DFT results

Within HSE, a (001)-oriented film of TaV$_5$W$_6$ (approx. thickness: 13 Å, orientation: {110} (parent cubic basis), substitution: Ti for outermost V) is found to have a DOS near E$_F$ (about ±0.2 eV) of 0.733 states/eV per atom. NbIr in P4/mmm was studied in r²SCAN, where its lattice parameter a equals 2.862 Å, its lattice parameter c equals 3.868 Å, its mass density equals 14.95 g/cc, its mean nearest-neighbour (NN) spacing equals 2.799 Å and its minimum nearest-neighbour distance equals 2.799 Å. Measurements on NbIr (P4/mmm) find a = 2.848, c = 3.863 Å (diffraction) and a density of 15.2 g/cm³ (L1_0). BaSrGeAs$_2$ in P2$_1$, monoclinic was studied in mBJ, where its electron effective mass m* equals 0.58 m₀. Within GGA-PBEsol, ordered BaTe$_{0.5}$Se$_{0.5}$ in P4/mmm, tetragonal is found to have an enthalpy of mixing ΔH$_{mix}$ from the Pm-3m end members BaTe and BaSe of 32.92 meV per atom. A neutral vacancy on the Sc sublattice (V$_{Sc}$) (next to 3 Ga and 4 Pd) in Sc$_4$PdGa$_3$ in Pmm2, orthorhombic (supercell of 32 atoms) was studied in r2SCAN+SOC, where its DOS near E$_F$ (about ±0.4 eV) equals 0.706 states/eV per atom. Within HSE, the Rh$_5$Zn(101) surface in P4/mmm, tetragonal (10.5 Å thin film) is found to have a computed band-gap energy of 0.00 eV. Nb$_2$WMo$_6$ in C2/m, monoclinic was studied in r2SCAN+SOC, where its DOS near E$_F$ (about ±0.2 eV) equals 0.485 states/eV per atom. Within r²SCAN, the ordered Cr$_2$In$_{0.5}$Al$_{0.5}$C(11-20) surface in P-6m2, hexagonal (5.7 Å thin film) is found to have a magnetization M of 0.97 μ_B/atom. Al on the vanadium site (Al$_{V}$) in MgVO$_3$ in Cmcm, orthorhombic (1-in-8 replacement) was studied in r2SCAN+rVV10, where its total spin moment per cell equals 6 Bohr magnetons and its largest atomic spin magnetic moment equals 0.758 Bohr magnetons. Within GGA-PBEsol, Ag₂GeHgO₂Te₂ in C2 is found to have a bulk modulus B of 62 GPa. Within MACE-MPA-0 (machine-learned potential), the (11-20) surface of KZnP in P63/mmc (4.0 Å film) is found to have an E$_{surf}$ of 0.44 J m⁻². Within GGA-PBEsol, Ca3MgSO3 in Amm2 (remark: doubtful) is found to have an electron effective mass m* of 0.57 m₀.